| compound | symmetry | system | method | remark | highest phonon wavenumber at q = 0 (without LO–TO splitting) [cm-1] | experiment |
|---|---|---|---|---|---|---|
| LiGaTe2 | R3m | on the lattice of LiInTe2 | PBE | without LO-TO splitting | 307 | unstrained LiGaTe2 (I-42d): highest zone-centre phonon = 340 cm⁻¹ (Raman and infrared spectra) |
| anatase-type zirconia | - | lattice parameters set to SnO2 values | PBEsol | without LO-TO splitting | 627 | unstrained ZrO2 (monoclinic, P21/c): highest zone-centre phonon = 757 cm⁻¹ (highest Raman-active mode, Raman spectroscopy) |
| Ag3Cu3Sn2 | R3m | - | SevenNet-l3i5 (machine-learned potential) | without LO-TO splitting | 149 | - |
| Pb2SSe | Pmmn | at p = 1.5 GPa | rVV10 | without LO-TO splitting | 187 | - |
| Li2S4SnZn | I-42m | - | MACE-MPA-0 (machine-learned potential) | without LO-TO splitting | 378 | - |
| Ca2MnO8Ti2 | C2/m | - | PBEsol | without LO-TO splitting | 674 | - |
| Cd2Te3Zn | Imm2 | -3% biaxial strain parallel to (010) | PET-MAD-S 1.6 (machine-learned potential) | without LO-TO splitting | 181 | - |
| Ba2O6TiZr | P4/mmm | - | PBEsol | without LO-TO splitting | 703 | - |
| InLiO | P4/mmm | - | SevenNet-l3i5 (machine-learned potential) | without LO-TO splitting | 395 | - |
| cubic lithium bismuthide | Fm-3m | uniaxially strained by -1.5% along [111] | PBE+D3(BJ) | without LO-TO splitting | 382 | - |
| omega-phase titanium | - | uniaxially strained by +1% along [11-20] | PBE | without LO-TO splitting | 218 | - |
| InN | F-43m | -4.5% biaxial strain in the (001) plane | PET-OMAD-S+D3(BJ) (machine-learned potential) | without LO-TO splitting | 527 | InN (F-43m): highest zone-centre phonon = 457 cm⁻¹ (film, Raman scattering) |
| Ba2HfZrO6 | P4/mmm | at 6 GPa | PBEsol | without LO-TO splitting | 777 | - |
| MgO2Zn | R3m | +3% biaxial strain parallel to (0001) | PBE | without LO-TO splitting | 511 | - |
| KNaO6Ta2 | P4/mmm | - | SevenNet-0 (machine-learned potential) | without LO-TO splitting | 826 | - |
| SiO2 (silica) | I4/mcm | - | rev-vdW-DF2 | without LO-TO splitting | 1008 | SiO2 (rutile (stishovite), P42/mnm): highest zone-centre phonon = 967 cm⁻¹ (Raman scattering) |